DFT results

crystal  space group  case  functional  remark  result  experimental value
BBe2N4P  I-42m, tetragonal  -  DD-r²SCANH  -  calculated energy gap 5.76 eV  -
B2BaHfO6  R-3c, rhombohedral  -  DFT-r2SCAN  -  ΔEf -3.22 eV atom⁻¹  -
Al6Cu7GaO14  C2/m, monoclinic  -  DFT-r2SCAN  -  average volume per atom 10.0 Å³/atom  -
Al3NiZr2  R-3m, rhombohedral  -  DFT-r2SCAN  -  bulk modulus B0 131 GPa  -
CdK2PbSe4  I-42m, tetragonal  -  DFT-HSE06  -  calculated energy gap 1.69 eV  -
Ga7Ni9Zn2  Cmmm, orthorhombic  -  DFT-r2SCAN  -  ρ 8.92 g/cm³; energy relative to competing phases 27 meV atom⁻¹; E_coh 3.93 eV atom⁻¹; DOS at the Fermi level 0.46 per eV per atom  -
Cu2KPSe4  P3_121, trigonal  -  r²SCAN+rVV10  -  shear modulus 27 GPa; Young's modulus 67 GPa  -
O11V2W2(001) slab  P-1, triclinic  -  band alignment in G0W0 (on r²SCAN's bands)  -  ionization energy (G0W0) 9.22 eV; E_vac − E_CBM (G0W0, most stable face) 6.00 eV  -
AgF2  Cmc2_1, orthorhombic  -  DFT-r2SCAN  -  average volume per atom 15.2 Å³/atom  AgF2 (Pbca): volume 13.59 Å³/atom (diffraction)
InGa5(OH)6F12  P-3  -  DFT-HSE06  -  calculated energy gap 5.39 eV  -
ordered Ba0.5Sr0.5Te(110) slab  P4/mmm, tetragonal  -  r²SCAN+rVV10  -  surface energy γ 0.39 J/m^2  -
FeTeTi(110) slab  F-43m, cubic  non-spin-polarized  DFT-r2SCAN  -  surface energy γ 1.63 J/m^2  -
O4SiTh  I4_1/a, tetragonal  -  DFT-HSE06  -  calculated energy gap 6.76 eV  -
BaN2Sn  P4/nmm, tetragonal  -  DFT-HSE06  -  calculated energy gap 1.03 eV  -
HLu15O40Ti7W  P1, triclinic  -  r²SCANh  -  calculated energy gap 3.70 eV  -
SnGeAs  R-3m  -  r²SCAN+rVV10  -  bulk modulus B0 50 GPa  -
Ba5Pa4O15  P-3c1  -  DFT-r2SCAN  -  ΔEf -3.60 eV atom⁻¹  -
KRb2SSe3V  Pnma, orthorhombic  -  r²SCAN+rVV10  -  bulk modulus B0 20 GPa  -
Hf3N5RbZr  R3m, rhombohedral  -  DFT-r2SCAN  -  net spin moment 0.00 μ_B/atom  -
AlCaO6ScSi  P2_1/c, monoclinic  -  an estimate of Ce³⁺'s light (r²SCAN+U ΔSCF and a learned potential's force constants)  -  estimated Ce³⁺ Stokes shift 0.29 eV; estimated FWHM of each of the two Ce³⁺ emission bands at 300 K 220 meV  -
Hf2MgN6Ti3(10-1) slab  C2/m, monoclinic  -  DFT-r2SCAN  -  vacuum work function 2.34 eV  -
CHfN3Zr3  Pm-3m, cubic  -  DFT-r2SCAN  -  average volume per atom 12.2 Å³/atom  -
Ce4NiSb4  I-42m, tetragonal  -  DFT-r2SCAN  the magnetic order is undecided  maximum local moment m_max 0.97 μB; magnetic polarization J 0.17 T; magnitude of the spin polarisation of the Fermi-level density of states 82 %; energy change from FM to the most stable non-FM ordering -1 meV per magnetic atom  -
Ba2S4Sn(100) slab  P2_1/c, monoclinic  -  r²SCAN+rVV10  -  surface energy γ 0.55 J/m^2  -